MACE-MPA-0+D3(BJ) (machine-learned potential) gives cristobalite-like BPO$_{4}$ (+2% biaxial strain parallel to (100)) a mean atomic volume of 11.0 Å³ per atom. As measured, unstrained BPO4 (I-4) has a volume of 10.38 Å³/atom (diffraction).